Formula, Symmetry, System, Functional, Remark, Result, experiment
Li4FeSi2O7, Cc, -, derived from displacements and Berry phases for the dielectric response (r2SCAN+U), -, mean polar phonon frequency 305 cm⁻¹, -
Ta2Au, Fmmm, -, r²SCAN, -, E_form -0.12 eV per atom, -
inverse trirutile Cr₂WO₆, P4₂/mnm, -, "r2SCAN+U, with HSE06's ε∞", -, maximum zone-center phonon frequency with LO-TO splitting 861 cm⁻¹; static birefringence 0.324, -
FeCo₇, Fm3̄m, -, r²SCAN, -, maximum on-site magnetic moment 2.93 μ_B; saturation magnetization 2.06 T; unsigned degree of spin polarisation at E_F 59 %; energy gain of the FM state over the most stable alternative spin configuration 162 meV per magnetic atom, -
Ta₂Fe₃Ge, P6₃/mmc, -, r²SCAN, -, crystal density 12.22 g cm⁻³; energy above the convex hull of competing phases -39 meV per atom; cohesive energy per atom 5.87 eV per atom; N(E_F) 0.88 per eV per atom, -
Th₂Pt₃Al₅, Cmc2₁, -, r²SCAN, -, total magnetic moment per atom 0.00 Bohr magnetons per atom, -
TaNi₄Al₃, R3̄m, -, r²SCAN, -, E_form -0.54 eV per atom, -
Re₁₂Os₁₇, I4̄3m, -, r2SCAN+DMFT at 600 K with a fixed double counting, with mostly assumed scattering, electronic contribution to the thermal conductivity of the paramagnetic phase at 600 K (DMFT) 20.7 W/m·K, -
MgNi₃O₆, P1̄, -, r²SCAN, -, V/N 10.1 Å3/atom, -
TiP-type zirconium monoarsenide, P6₃/mmc, -, "phonons alone in r2SCAN, at 300 K", -, "electron mean free path λ at room temperature (r2SCAN, with any SOC correction) 7.7 nm; ρ_ph(300 K) from r2SCAN with any SOC correction 36.96 μΩ-cm", -
MgVB4, P6/mmm, (0001) surface, GGA-PBEsol, -, E_vac − E_F 3.57 eV, -
HfZrO(111) surface, P2₁/c, -, r²SCAN, -, E_surf 2.05 J/m^2, -
BaSrCeZrO₆(11̄2) surface, P1̄, -, r²SCAN, -, ionization energy 5.72 eV, -
CaBi2Se4, R-3m, temperature: 300, "Boltzmann equation in PET-MAD, on a structure that the potential relaxed and DFT didn't", -, "wave-like tunneling fraction of κ_L at room temperature from the Boltzmann transport equation with a machine learning potential 10.41 %; 4-phonon scattering normalised by total scattering for heat-transporting modes at room temperature (phonon Boltzmann equation, MLFF) 6.7 %; phonon mean free path at which the normalized cumulative κ_L reaches 0.5 (BTE with an MLFF, T = 300 K) 36.3 nm; phonon thermal conductivity along a at room temperature from the BTE with MLIP force constants 3.11 W/m·K; b-axis lattice thermal conductivity at room temperature (machine-learned interatomic potential, phonon BTE) 3.11 W/m·K; lattice thermal conductivity κ_L in the c direction at room temperature from the phonon BTE with a machine learning interatomic potential 0.64 W/m·K", -
LaZnAl₃, I4mm, -, isotropic Eliashberg theory in r2SCAN, -, "T_c (iso. Eliashberg, r2SCAN, incl. any SOC correction) 0.0 K", -
TaVO₅, Pnma, -, r²SCAN, -, G 48 GPa; Young's modulus 127 GPa, -
Pb₂BiTe₂Se₂, C2/m, -, r2SCAN+rVV10, -, V/N 31.8 Å3/atom, -
CaIrSn2, Cmcm, -, optB86b-vdW, -, total magnetic moment per atom 0.00 Bohr magnetons per atom, -
Hf₄N₃, R3̄m, -, r²SCAN, -, total magnetic moment per atom 0.00 Bohr magnetons per atom, -
Tb2TeS2, Pnma, -, HSE, 4f moments left out, total magnetic moment per atom 0.00 Bohr magnetons per atom, -
Ac₃Al₂Sn₂, Immm, -, r2SCAN+rVV10, -, maximum on-site magnetic moment 0.16 μ_B; saturation magnetization 0.00 T; unsigned degree of spin polarisation at E_F 0.00 %; energy gain of the FM state over the most stable alternative spin configuration -6 meV per magnetic atom, -
CaCo₂Mn₂O₈, Imm2, -, r2SCAN+U, the magnetic order is undecided, maximum on-site magnetic moment 2.70 μ_B; saturation magnetization 0.49 T; energy gain of the FM state over the most stable alternative spin configuration 1 meV per magnetic atom, -
strontium bismuth niobate, I4/mmm, -, HSE, -, calculated min. direct gap 3.46 eV, "SrBi2Nb2O9 (Cmc21): band gap 3.43 eV (powder, UV-visible absorption edge)"
orthorhombic perovskite SZO, Pnma, -, HSE, -, calculated min. direct gap 5.38 eV; calculated band gap with SOC 5.33 eV, -